Compound & Space group & Method & Remark & net magnetic moment μ [Bohr magnetons per atom] & measured \\
\hline
Ni2MnIn & Fm-3m & DFT-r2SCAN & - & 1.21 & saturation moment per atom 1.143 μB (low-temperature magnetization) \\
CaWN$_{3}$ & C2/m & DFT-r2SCAN & - & 0.00 & - \\
Bi$_{2}$WSiO$_{8}$ & I$\bar{4}$ & DFT-r2SCAN & - & 0.00 & - \\
chalcopyrite zinc tin phosphide & I$\bar{4}$2d & DFT-r2SCAN & - & 0.00 & - \\
NaTiO(PO$_{4}$) & Cc & PBE0 & - & 0.00 & - \\
BaNb$_{2}$WSe$_{6}$ & P$\bar{6}$ & r²SCAN+rVV10 & - & 0.00 & - \\
Ni$_{4}$IrSnP & P4/mmm & DFT-r2SCAN & - & 0.00 & - \\
IrPtB & P$\bar{3}$m1 & r²SCAN+rVV10 & - & 0.00 & - \\
Ba$_{3}$GaN$_{3}$ & P6$_{3}$/m & DFT-r2SCAN & - & 0.00 & - \\
tungsten trioxide & I4mm & r²SCAN+rVV10 & - & 0.00 & - \\
CsK$_{3}$Au$_{3}$ & P6$_{3}$/m & DFT-r2SCAN & - & 0.00 & - \\
KP$_{2}$N$_{3}$F$_{2}$ & P31m & DFT-r2SCAN & - & 0.00 & - \\
ZrCuSiAs-type LaZnAsO & - & r²SCAN+rVV10 & - & 0.00 & - \\
SrAg2P2 & I4/mmm & DFT-r2SCAN & - & 0.00 & - \\
smirnite (Bi$_{2}$O$_{2}$(TeO$_{3}$)) & - & DFT-r2SCAN & - & 0.00 & - \\
potassium iodate & P2$_{1}$/m & DFT-r2SCAN & - & 0.00 & - \\
Mg$_{2}$PtZn & Fm$\bar{3}$m & DFT-r2SCAN & - & 0.00 & - \\
Li$_{2}$TlAlS$_{4}$ & Pmn2$_{1}$ & r²SCAN+rVV10 & - & 0.00 & - \\
CuTaCl$_{6}$ & R$\bar{3}$ & DFT-r2SCAN & - & 0.00 & - \\
Ni$_{2}$Ga$_{2}$Ge & P$\bar{3}$m1 & DFT-r2SCAN & - & 0.00 & - \\
PdPtTe$_{3}$ & R$\bar{3}$m & vdW-DF-cx & - & 0.00 & - \\
V$_{2}$CrB$_{6}$ & P6/mmm & DFT-PBEsol & the magnetic order is undecided & 0.00 & - \\
Ba$_{2}$PbO$_{3}$ & Immm & r²SCAN+rVV10 & - & 0.00 & - \\
KCu$_{3}$S$_{2}$ & C2/m & DFT-PBE & - & 0.00 & - \\